| Compound | Symmetry | Method | Result | lab value |
|---|---|---|---|---|
| CaMg2Bi2 | P63/mmc | r2SCAN+rVV10 | volume 30.3 Å³ per atom | CaMg2Bi2 (P-3m1): volume = 29.57 Å³/atom (173 K, diffraction) |
| lead iodide (PbI2) | P2_1/m, no. 11 | r2SCAN+rVV10 | lowest optical vibration 29 cm⁻¹; top vibration frequency 117 cm⁻¹ | - |
| YMgCdIn intermetallic | F-43m, no. 216 | phonons alone in r2SCAN, at 300 K | mean free path of electrons at 300 K in r2SCAN 12.1 nm | - |
| GaSeCl | P2_1/m, no. 11 | the Bethe-Salpeter equation (on r2SCAN's bands) | binding energy of the lowest singlet exciton by the Bethe-Salpeter equation 0.617 eV; height of the first bright exciton above the lowest singlet 440 meV; height of the lowest singlet exciton above the lowest triplet 289.3 meV | - |